With r2SCAN0, we obtain for SrSnTi2O6 (space group P4/mmm) a calculated smallest direct gap of 3.688 eV. Calculations on RhPt (space group R-3m) (-1.6% isotropic strain within the (0001) plane) with r²SCAN yield a density of states N(E) averaged over approximately E_F ± 0.2 eV of 1.623 states/eV per atom, a mean Fermi velocity ⟨v_F⟩ of 4.424 10⁵ m/s and an average in-plane stress (tensile positive) of -7.728 GPa. Calculations on 4H-SiC (uniaxial [11-20] strain of +2%) with LAK yield a calculated smallest direct gap of 4.227 eV. In experiments on unstrained SiC (3C, F-43m), the smallest direct gap is 6.0 eV (298 K). With PBEsol, we obtain for In6PAs3Sb2 (space group P3m1) a calculated bandgap of 0.00 eV. With PBE, we obtain for cubic perovskite CsHgF3 (-1.2% isotropic strain within the (001) plane) a strain energy of 1.734 meV/atom and an average in-plane stress (tensile positive) of -1.100 GPa. With PBE, we obtain for Mg2TlInH6 (space group P4/mmm) (+3.6% isotropic strain within the (100) plane) a strain energy of 6.410 meV/atom and an average in-plane stress (tensile positive) of 2.212 GPa. With PBEsol, we obtain for CoMg2 (space group P-3m1) a calculated bandgap of 0.00 eV. Calculations on SiGe (space group P6_3/mmc) with r2SCAN+SOC (remark: doubtful: it includes the strain energy of another functional's geometry) yield a formation enthalpy of 0.47 eV per atom. With r²SCAN, we obtain for NbVMoO8 (space group Cm) (uniaxial [001] strain of +2%) a distance from V to its farthest first-shell neighbor of 1.730 Å and an average Poisson strain of -0.299 %. With PBEsol, we obtain for BaPbTi2O6 (space group Pmm2) (uniaxial [001] strain of +2%) a lattice parameter a of 3.912 Å, a unit-cell parameter b of 7.812 Å, a c-axis lattice parameter of 4.185 Å, a theoretical density of 6.962 g/cm³, an average distance from each atom to its closest neighbor of 2.030 Å and a minimum distance from Pb to its nearest neighbors of 2.497 Å. With SevenNet-l3i5 (machine-learned potential), we obtain for Nb5Al2C3 (space group R-3m) an average volume per atom of 14.1 A^3/atom. Calculations on Pd2NiSi6 (space group Immm) with LDA yield an average volume per atom of 14.7 A^3/atom. Calculations on Fe4Co (space group R-3m) (-3.6% isotropic strain within the (0001) plane) with EAM (force field) yield a strain energy of 30.63 meV/atom and an average in-plane stress (tensile positive) of -13.26 GPa. With PBEsol, we obtain for ScAl3O6 (space group R3) an average volume per atom of 9.2 A^3/atom. Calculations on Mg6SiSnGe (space group Imm2) (+2.4% isotropic strain within the (010) plane) with PET-OMat-S (machine-learned potential) yield a strain energy of 7.578 meV/atom and an average in-plane stress (tensile positive) of 2.160 GPa. With r2SCAN+D3(BJ), we obtain for BiTeI (space group P6_3mc) a frequency of the lowest Γ-point optical mode (negative values denote imaginary frequencies) of 16.14 cm^-1. Calculations on L21 Ni2MgSn with PBEsol yield an elastic stiffness c44 of 88.52 GPa, a Poisson's ratio ν_H in the Hill approximation of 0.319, a speed of sound (longitudinal, polycrystalline) of 5.119 km s⁻¹, a transverse elastic wave velocity in the polycrystal of 2.638 km s⁻¹ and a θ_D from elastic constants of 363.8 K. Calculations on In2CO (space group R-3m) with SevenNet-l3i5 (machine-learned potential) yield an elastic stiffness c44 of 32.31 GPa, a Poisson's ratio ν_H in the Hill approximation of 0.353, a speed of sound (longitudinal, polycrystalline) of 4.437 km s⁻¹, a transverse elastic wave velocity in the polycrystal of 2.115 km s⁻¹ and a θ_D from elastic constants of 293.8 K. Calculations on Ca2MgF6 (space group P-3m1) with PBE (remark: doubtful) yield a reciprocal of the direction-averaged inverse hole effective mass of 4.088 m0. Calculations on Cu3Au-type MnPt3 with optB88-vdW yield an average volume per atom of 15.2 A^3/atom. Measurements on MnPt3 (Pm-3m) find a volume of 14.80 Å³/atom (diffraction). Calculations on a 2D form of CoCl2 (biaxial in-plane strain ε = +1.2%) with HSE06 yield a valence band maximum below the vacuum level of 8.28 eV. Calculations on a 2D form of ZrSnS4 with r²SCAN yield an electron affinity (EA) of 6.32 eV. With PBEsol, we obtain for SnSi3Ge4 (space group R3m) an average volume per atom of 23.5 A^3/atom. Calculations on Fe3HgC (space group Pm-3m) with LDA (VWN) yield a net spin moment of 0.88 μB/atom. With PBE, we obtain for Sr6Ru2ZnO12 (space group C2/m) (pressure: 9 GPa) a distance from Ru to its farthest first-shell neighbor of 2.038 Å and a volumetric change of -6.427 %. Calculations on TiNiAl2 (space group Pmc2_1) (+3% isotropic strain within the (100) plane) with PBEsol yield an average volume per atom of 14.6 A^3/atom. Calculations on HgZnSn2O6 (space group R3) with PBE yield an effective mass of electrons of 0.13 m0. Calculations on SiGe3O8 (space group C2) with PBE yield an effective mass of electrons of 0.53 m0. With PBEsol, we obtain for a 2D form of PbSe (biaxial in-plane strain ε = +2.4%) an average distance from each atom to its closest neighbor of 2.772 Å, a z_max − z_min of the atomic positions of 2.834 Å, a minimum distance from Pb to its nearest neighbors of 2.772 Å and a distance from Pb to its farthest first-shell neighbor of 3.134 Å. Calculations on HfTaTi2O8 (space group Pmmm) with PET-OMat-S (machine-learned potential) yield a Voigt–Reuss–Hill shear modulus of 94.67 GPa, a polycrystalline Young's modulus (Hill) of 246.8 GPa, a Poisson's ratio ν_H in the Hill approximation of 0.303, a speed of sound (longitudinal, polycrystalline) of 6.951 km s⁻¹, a transverse elastic wave velocity in the polycrystal of 3.692 km s⁻¹ and a θ_D from elastic constants of 542.3 K. Calculations on SnSi4C5 (space group P3m1) with HSE06+D3(BJ) yield a calculated bandgap of 1.39 eV. Calculations on InAlAsSb (space group Pmm2) (+1.5% isotropic strain within the (100) plane) with PBEsol yield a calculated bandgap of 0.00 eV.